Rb3Zr2P5S18 (Cc): theory against experiment

### Volume
| source | value | notes |
|---|---|---|
| expt. | 27.28 Å³/atom | diffraction |
| r2SCAN+rVV10 | 27.09 Å³/atom | calculated |